Computed values

compound & symmetry & system & experiment & theory & remark & result \\
\hline
TiSi3O8 & R3m & -4.5% uniaxial strain along [1-100], other dimensions held & - & PET-OMat-S (machine-learned potential) & - & energy difference ΔE with respect to the unstrained lattice -0.217 meV/atom; uniaxial stress (tension positive) -2.286 GPa \\
monoclinic NaN3 & - & at 3 GPa & NaN3 (R-3m) at ambient pressure: electronic permittivity = 2.2, refractive index = 1.52 (along c) & DFT (PBEsol) & - & minimum optical phonon frequency ω_min at the Γ point (imaginary modes negative) 159.0 cm-1; average high-frequency dielectric constant 2.577; direction-averaged n(0) 1.605 \\
ordered Mg0.5Cd0.5S & R-3m & - & - & DFT (PBEsol) & without LO-TO splitting & maximum zone-center phonon frequency (no LO-TO splitting) 281 cm-1 \\
BaCaCr2O6 & P4/mmm & -3% biaxial strain in the (001) plane & - & DFT (PBEsol) & not the ground state & electronic density of states near the Fermi level (within about 0.2 eV) 0.603 states/eV per atom; spin polarization around the Fermi energy 72.28 %; mean in-plane stress (negative in compression) -8.090 GPa \\
ordered Ba0.5Sr0.5Zr0.5Hf0.5O3 & F-43m & - & - & DFT-LDA & doubtful: it includes the strain energy of another functional's geometry & formation energy per atom -3.74 eV/atom \\
Sn3VTi5 & P6_3/mcm & - & - & DFT (PBE) & - & total magnetic moment per atom 0.00 μB per atom \\
MoSeTe & P6_3mc & at 8 GPa & - & DFT-LDA & without LO-TO splitting & maximum zone-center phonon frequency (no LO-TO splitting) 339 cm-1 \\
cubic SnBaO3 & - & +1% uniaxial strain along [111], other dimensions held & unstrained SnBaO3 (cubic perovskite, Pm-3m): smallest direct gap = 3.1 eV (single crystal, optical transmission) & GLLB-SC & - & calculated Eg (direct) 3.113 eV \\
Al & Fm-3m & +1% biaxial strain in the (001) plane & - & MEAM (force field) & - & energy difference ΔE with respect to the unstrained lattice 0.740 meV/atom; mean in-plane stress (negative in compression) 0.901 GPa \\
GeSi2O6 & C222 & - & - & DFT (PBEsol) & - & formation energy per atom -2.31 eV/atom \\
VW & Cmmm & -2% biaxial strain in the (001) plane & - & DFT (PBE) & doubtful: it includes the strain energy of another functional's geometry & energy difference ΔE with respect to the unstrained lattice 26.97 meV/atom \\
AsSb3Se3Te3 & - & freestanding sheet & - & DFT (PBEsol) & - & calculated bandgap 0.42 eV \\
AlGaNP & P3m1 & at 3 GPa & - & DFT (PBEsol) & without LO-TO splitting & maximum zone-center phonon frequency (no LO-TO splitting) 699 cm-1 \\
NbMo & Cmmm & - & - & PET-OMAD-S (machine-learned potential) & without LO-TO splitting & maximum zone-center phonon frequency (no LO-TO splitting) 235 cm-1 \\
PdSb2 & C2/c & -2.4% biaxial strain in the (001) plane & - & DFT (r2SCAN) & - & energy difference ΔE with respect to the unstrained lattice 11.03 meV/atom; mean in-plane stress (negative in compression) -2.864 GPa \\
PbSrF4 & P4/mmm & on the lattice of SrCaF4 & - & DFT (PBEsol) & - & average nearest-neighbor distance 2.410 Å; ⟨d⟩ from the Pb site to its 8 NNs 2.447 Å \\